How well do first-principles methods describe MgZr(PO4)2·4H2O (P-1)?

Volume: experiment: 9.85 Å³/atom (diffraction) | calculated: r2SCAN+rVV10 9.56 Å³/atom; the RPA on the volume (on r2SCAN's orbitals) 9.85 Å³/atom; r2SCAN 9.82 Å³/atom